We ran r²SCANh on orthorhombic francium lithium phosphide (FrLi2P) (#59) and found that its calculated electronic band gap is 1.5 eV. We ran DFT (PBEsol) on monoclinic ScMo5 intermetallic (#12) and found that its calculated electronic band gap is 0.0 eV. When rhombohedral ordered NiTe0.5Se1.5 (#166) is calculated with r²SCAN+D3(BJ), the calculated electronic band gap is 0.0 eV. We ran HISS+SOC on a slab model of the (11-20) surface of magnesium zinc phosphide (MgZn2P2) (roughly 8 angstroms thick, using the ordered phase's crystallographic axes, outermost zinc atoms replaced by copper) and found that its calculated electronic band gap is 0.0 eV. We ran hybrid DFT (HSE06) on the (100) facet of orthorhombic TiCu3 intermetallic (#59) (8.5 Å slab) and found that its calculated electronic band gap is 0.0 eV. We ran HSE12s on the (001) facet of anticotunnite Li2O (5.8 Å slab) and found that its calculated electronic band gap is 3.8 eV. Experiment gives bulk Li2O (Fm-3m) an optical gap of 6.6 eV (optical absorption). We ran r²SCAN+rVV10 on the (110) facet of tetragonal niobium chromium nitride (Nb4CrN5) (#87) (9.7 Å slab) and found that its calculated electronic band gap is 0.0 eV. We ran hybrid DFT (HSE06) on the (11-20) facet of trigonal Hf2CN4 (#164) (3.5 Å slab) and found that its calculated electronic band gap is 2.7 eV. When a (001) film of TaPd2 (about 12 Å thick, with Pt for the outermost Pd) is calculated with hybrid DFT (HSE06), the calculated electronic band gap is 0.0 eV. When rhombohedral Ge4P7N (#146) is calculated with DFT (r2SCAN), the calculated electronic band gap is 0.0 eV. When orthorhombic Sr4Ag2Cu2BiAs3 (#44) is calculated with DFT (r2SCAN), the calculated electronic band gap is 0.0 eV. When the (001) surface of Nb3Al2C (P4132) (3.5 Å film) is calculated with r²SCAN+rVV10, the calculated electronic band gap is 0.0 eV.